Simulation summary

When RbTaN2 (Pbca) is measured, the band gap is 2.5 eV (powder, diffuse reflectance). DD-r²SCANH with spin-orbit coupling predicts that RbTaN2 in Pna21 has a calculated band gap of 3.82 eV.

r2SCAN gives Ca2GeSi in Amm2 a net magnetic moment μ of 0.00 μ_B/atom.

r²SCAN+rVV10 gives Na2InAlSn4 in Cc a mass density of 4.83 g/cm^3, an energy relative to competing phases of 8 meV/atom and a cohesive energy per atom of 2.99 eV/atom.

r2SCAN gives WMgYLiN4 in Pna21 an E_f of -1.18 eV/atom.